| crystal | symmetry | theory | r2SCAN Reuss-averaged bulk modulus at 300 K [GPa] | lab value |
|---|---|---|---|---|
| CsKMg2F6 | P4/mmm, tetragonal | r2SCAN, Reuss's bound at 300 K | 67.9 | - |
| Fe4ZnB4 | Immm, orthorhombic | r2SCAN, Reuss's bound at 300 K | 204.6 | - |
| SrCu2S2 | I4/mmm, tetragonal | r2SCAN, Reuss's bound at 300 K | 69.7 | - |
| Na2AuP | Cmcm | r2SCAN, Reuss's bound at 300 K | 30 | - |
| half-Heusler YPdSb | F-43m, cubic | r2SCAN, Reuss's bound at 300 K | 91.8 | - |
| ScZrN2 | R-3m | r2SCAN, Reuss's bound at 300 K | 227.7 | - |
| zircon-type lutetium phosphate | I4_1/amd, tetragonal | r2SCAN, Reuss's bound at 300 K | 151 | bulk modulus = 169.3 GPa (Hill average of elastic constants measured by Brillouin scattering) |
| Zr3Nb2Ge3B | P6_3/mcm, hexagonal | r2SCAN, Reuss's bound at 300 K | 159.9 | - |
| Na2Sr2PbO5 | P-1, triclinic | r2SCAN, Reuss's bound at 300 K | 73 | - |
| Na3InP2 | P21/c | r2SCAN, Reuss's bound at 300 K | 34.6 | - |
| RbLaO2 | R-3m, rhombohedral | r2SCAN, Reuss's bound at 300 K | 65 | - |
| BaZr(BO3)2 (barium zirconium borate) | R-3, rhombohedral | r2SCAN, Reuss's bound at 300 K | 82 | - |